C4H7N3O4S (P21/c): calculated and measured properties

Volume: calculated: r2SCAN+rVV10 9.09 Å³/atom | experiment: 9.78 Å³/atom (293 K, diffraction)